First-principles data

tantalum aluminum carbide Ta3AlC4 in Pm-3m; DFT-r2SCAN; average volume per atom 10.8 Å³/atom
Lu2(CN2)3 in R-3c; DFT-r2SCAN; average volume per atom 15.3 Å³/atom; vs experiment: volume 15.13 Å³/atom (293 K, diffraction)
TiRh3 in Pm-3m; DFT-r2SCAN; average volume per atom 13.9 Å³/atom; vs experiment: volume 13.96 Å³/atom (diffraction)
Er5As4Se in Immm; DFT-r2SCAN; average volume per atom 23.6 Å³/atom
La3CoZn intermetallic in C2/m; DFT-r2SCAN; average volume per atom 26.7 Å³/atom
W3Fe3N in Fd-3m; DFT-r2SCAN; average volume per atom 12.2 Å³/atom
InGa3N4 in Cm; DFT-r2SCAN; average volume per atom 12.4 Å³/atom
Lu3NiGa5 intermetallic in P-62m; DFT-r2SCAN; average volume per atom 18.0 Å³/atom